cubic boron arsenide, [111] axis strained uniaxially by +2.4% | GLLB-SC | calculated smallest direct gap: 3.387 eV; vs expt.: unstrained BAs (zinc blende, F-43m): smallest direct gap 4.12 eV (300 K, spectroscopic ellipsometry)
CdPbSe2 (P-4m2, no. 115) | DFT-PBE | calculated smallest direct gap: 1.136 eV
cristobalite-type boron phosphate (I-4, no. 82), biaxial ε∥ = +1%, (001) plane | HSE06@PBE | calculated smallest direct gap: 9.693 eV
B3N2As (I-4m2, no. 119), biaxial ε∥ = +0.8%, (001) plane | AM05 | calculated smallest direct gap: 1.006 eV
MgZnO2 (P3m1, no. 156) | GW (G0W0 from PBE) | calculated smallest direct gap: 3.516 eV; vs expt.: MgZnO2 (alloy, P63mc): band gap 4.5 eV (film)
rock-salt PbSe (Fm-3m) | DFT-HSE06 | calculated smallest direct gap: 0.702 eV; vs expt.: smallest direct gap 0.29 eV (rocksalt, 300 K, direct)
InGa3P4 (P-4m2, no. 115) | GW (G0W0 from PBE) | calculated smallest direct gap: 1.991 eV
AlBAs2 (R3m), -0.75% biaxial strain in the (0001) plane | DFT-PBE | calculated smallest direct gap: 0.499 eV
ZrPtGe (F-43m, no. 216), [110] axis strained uniaxially by -3% | GW (G0W0 from PBE) | calculated smallest direct gap: 2.164 eV
gamma-CuBr (F-43m), at 0.5 GPa | B3LYP | calculated smallest direct gap: 1.892 eV; vs expt.: CuBr (zinc blende, F-43m) at ambient pressure: band gap 2.91 eV (300 K)
InGa2AlAs4 (I-42m, no. 121) | PBE0@PBE | calculated smallest direct gap: 1.816 eV
Rb2Sb2Al2O7 (P-3m1, no. 164) | WC | calculated smallest direct gap: 3.619 eV
rock salt strontium selenide, uniaxial [001] strain of +1.5%, laterally clamped | DFT-HSE06 | calculated smallest direct gap: 3.685 eV; vs expt.: unstrained SrSe (NaCl structure, Fm-3m): smallest direct gap 4.47 eV (2 K, at X)
TiPtSi (F-43m, no. 216) | DFT-PBEsol | calculated smallest direct gap: 1.740 eV
NaMgAs (P4/nmm, no. 129), biaxial ε∥ = -2%, (001) plane | GW (G0W0 from PBE) | calculated smallest direct gap: 1.954 eV
antifluorite lithium selenide, 4 GPa | HSEsol | calculated smallest direct gap: 4.764 eV